1. GeSi7Zr4 (#5): DFT-LDA electronic density of states near the Fermi level (within about 0.4 eV) 0.339 states/eV per atom
2. Ag4Al7Co (#10), at 4 gigapascals: WC electronic density of states near the Fermi level (within about 0.4 eV) 0.399 states/eV per atom
3. SnSe2 (stannic selenide) (#227), at the lattice parameters of SnS2: r2SCAN meta-GGA (remark: doubtful) electronic density of states near the Fermi level (within about 0.4 eV) 0.125 states/eV per atom
4. Hf2NbO8Ti (#65), (001) in-plane biaxial strain of +2.4%: WC (remark: doubtful) electronic density of states near the Fermi level (within about 0.4 eV) 0.298 states/eV per atom, spin polarisation near the Fermi level 48.64 %
5. O6Te2TiZr3 (#6), (010) in-plane biaxial strain of +1.6%: DFT (PBE) electronic density of states near the Fermi level (within about 0.4 eV) 0.157 states/eV per atom, strain energy per atom 2.696 meV per atom, average in-plane normal stress (+ tensile, − compressive) 1.746 GPa
6. C4Ge2Pb5Sn (#156): LAK electronic density of states near the Fermi level (within about 0.4 eV) 0.214 states/eV per atom
7. Co2La3 (#148), at the lattice parameters of La3Ir2: DFT-LDA electronic density of states near the Fermi level (within about 0.4 eV) 1.076 states/eV per atom
8. B8LaThW2 (#38), (001) in-plane biaxial strain of -1.5%: DFT (PBEsol) electronic density of states near the Fermi level (within about 0.4 eV) 0.224 states/eV per atom, strain energy per atom 8.720 meV per atom, average in-plane normal stress (+ tensile, − compressive) -8.605 GPa
9. Co (Fm-3m), spins ferromagnetic: r2SCAN meta-GGA electronic density of states near the Fermi level (within about 0.4 eV) 0.725 states/eV per atom, spin polarisation near the Fermi level -65.36 %, maximum spin magnetic moment on a single atom 1.874 μB [expt.: Co (cubic close-packed (fcc), nanocrystalline, Fm-3m): ordered moment = 1.8 μB (film, 21.6 nm, for Co, 300 K, SQUID magnetometry)]
10. NbO8Ti2W (#6), (100) in-plane biaxial strain of +1.2%: DFT (PBE) electronic density of states near the Fermi level (within about 0.4 eV) 0.455 states/eV per atom
11. FeCl2 (iron dichloride) (#12), +1.5% strain along [010], no Poisson relaxation: WC (remark: not the ground state; doubtful) electronic density of states near the Fermi level (within about 0.4 eV) 0.920 states/eV per atom
12. α-pentatantalum trisilicide, initially I4/mcm: r2SCAN meta-GGA electronic density of states near the Fermi level (within about 0.4 eV) 0.340 states/eV per atom
13. CsFe2Se3 (#63): DFT (PBEsol) (remark: not the ground state) electronic density of states near the Fermi level (within about 0.4 eV) 0.759 states/eV per atom, spin polarisation near the Fermi level 24.11 %, maximum spin magnetic moment on a single atom 2.473 μB [expt.: ordered moment = 1.71 μB (for Fe, at 4 K, by neutron diffraction, on a single crystal)]
14. Cd3Pb2Se6Zn (#123), at 2 gigapascals: DFT-LDA electronic density of states near the Fermi level (within about 0.4 eV) 0.219 states/eV per atom
15. Ni6PdPtSi8 (#6): DFT-LDA electronic density of states near the Fermi level (within about 0.4 eV) 0.273 states/eV per atom
16. Cr3P (I-42m), -1% biaxial strain in the (110) plane: PW91 electronic density of states near the Fermi level (within about 0.4 eV) 1.011 states/eV per atom
17. Se8TaTiZr2 (#12), +1.5% (100) biaxial strain, out-of-plane dimension fixed: PBE+D3(BJ) (remark: doubtful: the average over energy may be far from the value at the Fermi level itself, and can even change the other way) electronic density of states near the Fermi level (within about 0.4 eV) 0.357 states/eV per atom
18. Pt2Si3V (#26), (001) in-plane biaxial strain of -2.4%: TPSS electronic density of states near the Fermi level (within about 0.4 eV) 0.327 states/eV per atom
19. SeTe3Ti2 (#11), at the lattice parameters of Mo2SeTe3: rev-vdW-DF2 electronic density of states near the Fermi level (within about 0.4 eV) 0.547 states/eV per atom
20. AlNiTi (#38): DFT (PBE) electronic density of states near the Fermi level (within about 0.4 eV) 0.903 states/eV per atom, spin polarisation near the Fermi level 11.61 %, maximum spin magnetic moment on a single atom 0.503 μB
21. Al8C3Sn3 (#12), at 7.5 gigapascals: DFT (PBEsol) electronic density of states near the Fermi level (within about 0.4 eV) 0.256 states/eV per atom
22. AuCu5Sn6 (#164): optB88-vdW electronic density of states near the Fermi level (within about 0.4 eV) 0.330 states/eV per atom
23. La2Ni4Zn3Ge3 (P6/mmm), +1.2% biaxial strain in the (0001) plane: DFT (PBEsol) electronic density of states near the Fermi level (within about 0.4 eV) 0.562 states/eV per atom, strain energy per atom 2.194 meV per atom, average in-plane normal stress (+ tensile, − compressive) 1.760 GPa
24. TiW5N6 (C2/m): MS2 electronic density of states near the Fermi level (within about 0.4 eV) 0.401 states/eV per atom